Simulation summary

GGA-PBEsol predicts that intermetallic CoAgAl2 (space group P4/mmm) (using the CoCuAl2 cell parameters) has a near-Fermi-level density of states (DOS, window half-width ≈ 0.2 eV) of 0.402 states/eV per atom, an average electron speed at the Fermi level of 5.633 10⁵ m/s, a degree of spin polarisation around EF of -13.04 % and a largest atomic spin magnetic moment of 0.453 μ_B.
WC gives intermetallic AlAg3 (space group Pm-3m) a near-Fermi-level density of states (DOS, window half-width ≈ 0.2 eV) of 0.291 states/eV per atom and an average electron speed at the Fermi level of 12.05 10⁵ m/s.
GGA-PBEsol gives A15 V3Au (space group Pm-3n) a near-Fermi-level density of states (DOS, window half-width ≈ 0.2 eV) of 1.762 states/eV per atom.
AM05 gives TaZrW2 (space group P2/m) a near-Fermi-level density of states (DOS, window half-width ≈ 0.2 eV) of 1.077 states/eV per atom and an average electron speed at the Fermi level of 4.444 10⁵ m/s.
GGA-PBEsol gives LiLaMgAs2 (space group Pmmm) (at 5 GPa) (remark: doubtful) a near-Fermi-level density of states (DOS, window half-width ≈ 0.2 eV) of 0.331 states/eV per atom.
optB88-vdW gives SnTiS2Te2 (space group Pm) a near-Fermi-level density of states (DOS, window half-width ≈ 0.2 eV) of 0.360 states/eV per atom.
WC gives intermetallic TaCoAl (space group Cmmm) a near-Fermi-level density of states (DOS, window half-width ≈ 0.2 eV) of 0.783 states/eV per atom.
rev-vdW-DF2 gives NiSbS3 (space group C2/m) a near-Fermi-level density of states (DOS, window half-width ≈ 0.2 eV) of 0.463 states/eV per atom.
RPBE predicts that SrCu2O3 (strontium copper oxide) (space group Cmmm) (biaxial ε∥ = -1%, (001) plane) has a near-Fermi-level density of states (DOS, window half-width ≈ 0.2 eV) of 0.329 states/eV per atom, a strain-induced change in total energy of 3.028 meV/atom and a mean in-plane stress (negative in compression) of -3.452 GPa.
WC predicts that Re2Se3Te (space group P3m1) has a near-Fermi-level density of states (DOS, window half-width ≈ 0.2 eV) of 0.845 states/eV per atom and a largest atomic spin magnetic moment of 0.000 μ_B.
RPBE gives Ta2Nb3C2N3 (space group Amm2) (biaxial ε∥ = +2%, (001) plane) a near-Fermi-level density of states (DOS, window half-width ≈ 0.2 eV) of 0.515 states/eV per atom.
GGA-PBE predicts that B20 NiSi (space group P213) has a near-Fermi-level density of states (DOS, window half-width ≈ 0.2 eV) of 0.336 states/eV per atom.
GFN1-xTB (tight binding) gives NbWS3Se (space group P3m1) (biaxial ε∥ = -1%, (0001) plane) a near-Fermi-level density of states (DOS, window half-width ≈ 0.2 eV) of 0.738 states/eV per atom, a strain-induced change in total energy of 1.791 meV/atom and a mean in-plane stress (negative in compression) of -1.771 GPa.
GGA-PBE predicts that B2 NiAl (space group Pm-3m) has a near-Fermi-level density of states (DOS, window half-width ≈ 0.2 eV) of 0.416 states/eV per atom and an average electron speed at the Fermi level of 7.308 10⁵ m/s.
TPSS predicts that SnSi3C2Ge2 (space group Pmm2) (uniaxial strain ∥ [010]: +0.75%) has a near-Fermi-level density of states (DOS, window half-width ≈ 0.2 eV) of 0.213 states/eV per atom.
GGA-PBE predicts that intermetallic LaRh3Ga2 (space group P6/mmm) (biaxial ε∥ = -2%, (0001) plane) (remark: doubtful: the k-mesh, or the interpolation on it, may be too coarse) has a near-Fermi-level density of states (DOS, window half-width ≈ 0.2 eV) of 0.598 states/eV per atom.
GGA-PBE predicts that FeNi3B4 (iron nickel boride) (space group Pm) has a near-Fermi-level density of states (DOS, window half-width ≈ 0.2 eV) of 0.396 states/eV per atom, a degree of spin polarisation around EF of -11.96 % and a largest atomic spin magnetic moment of 1.089 μ_B.
GGA-PBEsol gives InGaBAs3 (space group P3m1) (using the InGaBP3 cell parameters) a near-Fermi-level density of states (DOS, window half-width ≈ 0.2 eV) of 0.116 states/eV per atom.
In experiments on NbN (hexagonal epsilon, P63/mmc), the shear modulus is 201 GPa (ceramic, 300 K, ultrasonic measurements). In experiments on NbN (hexagonal), the Young's modulus is 480 GPa. AM05 gives WC-type NbN (space group P-6m2) a near-Fermi-level density of states (DOS, window half-width ≈ 0.2 eV) of 0.118 states/eV per atom, a Voigt–Reuss–Hill shear modulus of 229.4 GPa, a Young's modulus (Voigt–Reuss–Hill average) of 560.3 GPa, an elastic constant C11 of 604.5 GPa, an elastic constant C12 of 214.9 GPa and an elastic constant C13 of 144.1 GPa.
GGA-PBE predicts that HfTiNb2N4 (hafnium titanium niobium nitride) (space group P2/m) (biaxial ε∥ = +1.5%, (001) plane) has a near-Fermi-level density of states (DOS, window half-width ≈ 0.2 eV) of 0.421 states/eV per atom, a strain-induced change in total energy of 6.578 meV/atom and a mean in-plane stress (negative in compression) of 6.577 GPa.
GGA-PBE predicts that intermetallic Hg3Li (space group P63/mmc) has a near-Fermi-level density of states (DOS, window half-width ≈ 0.2 eV) of 0.294 states/eV per atom.
GGA-PBE predicts that Ba2HfVS6 (barium hafnium vanadium sulfide) (space group P-3m1) (remark: doubtful) has a near-Fermi-level density of states (DOS, window half-width ≈ 0.2 eV) of 0.403 states/eV per atom, a degree of spin polarisation around EF of 64.88 % and a largest atomic spin magnetic moment of 0.652 μ_B.
LDA gives cobalt distannide (space group I4/mcm) (+3% biaxial (001) strain at constant perpendicular cell length) a near-Fermi-level density of states (DOS, window half-width ≈ 0.2 eV) of 0.544 states/eV per atom.
rSCAN predicts that a 2D slab of HfNbSe3Te has a near-Fermi-level density of states (DOS, window half-width ≈ 0.2 eV) of 0.428 states/eV per atom.